Calculated properties

Sc3Fe2Cu in P4/mmm
functional: PBEsol+DMFT
maximum dynamically screened moment of a d shell in the paramagnetic state: 0.420 μ_B
largest instantaneous d-shell magnetic moment: 1.718 μ_B
ratio of the quasiparticle effective mass to the band mass: 1.393

PbIrF6 in R-3
functional: SevenNet-l3i5 (machine-learned potential)
remark: doubtful: it relaxed to a cell whose proportions differ from the given one's by over 8%
compression modulus: 13 GPa

MgCr2Pd9 in I4/mmm
functional: PBEsol
remark: not the ground state
total magnetic moment per atom: 0.41 Bohr magnetons per atom

UZnGa in P6_3/mmc
functional: HSE06
N(E) within ~0.2 eV of E_F: 0.468 states/eV per atom
near-E_F spin polarization: -5.09 %
largest local spin magnetic moment μ_spin: 2.438 μ_B

EuC2 in C2/c
functional: AM05+U
total magnetic moment per atom: 2.32 Bohr magnetons per atom
experimental value: EuC2 (I4/mmm): saturation moment per atom 2.333 μB (magnetization)

YVSe4 in I4_1/a
functional: PBEsol
mean atomic volume: 24.2 Å^3/atom

PtCoSn in C2/m, on the lattice of PtCoGa
functional: LDA
calculated band gap: 0.00 eV

KBaP in F-43m, +2.4% biaxial strain in the (110) plane, other dimensions held
functional: LDA
electron effective mass: 0.23 m0

AlHfTi2N4 in P2/m
functional: PET-OMat-S (machine-learned potential)
E_f: -1.56 eV per atom

Hf4Si2AsS in P-6m2
functional: r2SCAN
remark: doubtful
n(589 nm): 2.863
extinction coefficient at 589 nm: 3.002

TaIr3Al2 in P4/mmm, at 5 GPa
functional: HSE06
calculated band gap: 0.00 eV

willemite-II silicon nitride in I-43d
functional: MACE-MPA-0+D3(BJ) (machine-learned potential)
mean atomic volume: 9.6 Å^3/atom
experimental value: Si3N4 (P63/m): volume 10.39 Å³/atom (200 K, diffraction)